Calculated properties

Crystal	Space group	System	experimental value	Functional	Result
Mn2SnSe4	I-42m, no. 121	constrained to the Mn2GeSe4 lattice	-	PBEsol	net magnetization 0.00 μ_B/atom
alpha-CsPbBr3	-	uniaxial strain ε = +1% along [110]	unstrained CsPbBr3 (Pnma): hole mass = 0.24 m_e (single crystal, angle-resolved photoelectron spectroscopy)	LDA	harmonic mean of the directional hole effective masses 0.106 m₀; energy relative to the unstrained structure 0.155 meV/atom; axial stress under uniaxial loading (tensile positive) 0.131 GPa
CAsF5N2OTe2	P21/c, no. 14	-	-	HSE06+D3	avg. NN distance at the Te site (2 neighbors) 1.977 angstrom
AuCuAs2O2Se2	P-4m2, no. 115	-	-	HSE06	computed band gap E_g 0.00 eV
SrSbAsO6	P312, no. 149	applied [1-100]–[0001] shear of +4.5%	-	PBEsol	photon energy at which the absorption coefficient reaches 10 μm⁻¹ 4.161 eV; power reflection coefficient at 589 nm 11.19 %; RI at 589 nm 2.005; extinction coefficient k at 589 nm 0.000; RI at 193 nm 1.941; extinction coefficient k at 193 nm 0.231
Fe3Pd3Pt2	Pmmm, no. 47	constrained to the Fe3Pd3Ni2 lattice	-	TPSS	computed band gap E_g 0.00 eV
ordered ZrNBr0.25Cl0.25I0.5	Aem2, no. 39	-	-	rev-vdW-DF2	total energy with respect to the Fmm2-ordered phase -5.960 meV/atom
Zr2V2C3N	R-3m, no. 166	constrained to the Ti2V2C3N lattice	-	PET-MAD-S 1.6 (machine-learned potential)	bulk elastic modulus 399 GPa
C10H10O2S2	C2/c, no. 15	+0.75% (010) biaxial strain	-	DD-r²SCANH	computed band gap E_g 6.37 eV
HfV2SSe5	P3m1	-	-	r²SCAN+D3(BJ)+SOC	computed band gap E_g 0.00 eV
Ti2VMoS8	Pmm2, no. 25	-	-	r²SCAN+rVV10	D_calc 3.726 g/cm³; mean nearest-neighbour distance 2.396 angstrom; a 3.252 angstrom; cell parameter along the b axis 12.12 angstrom; unit cell dimension c 5.645 angstrom; avg. NN distance at the S site (3 neighbors) 2.403 angstrom
CsCdN3O6	R3	-	-	PBEsol	computed band gap E_g 2.26 eV
Ti2Pd2GaSb	Ama2, no. 40	under 10 GPa	-	HSE06	computed band gap E_g 0.94 eV
Zr3Co2Ga3	P-62m, no. 189	applied [1-100]–[0001] shear of +4.5%	-	optPBE-vdW	computed band gap E_g 0.00 eV
Ru3As	Pm-3n, no. 223	constrained to the Fe3As lattice	-	HSE06	computed band gap E_g 0.00 eV
IrRu6	R-3m, no. 166	constrained to the IrCo6 lattice	-	GAM	DOS near E_F (about ±0.2 eV) 0.857 states/eV per atom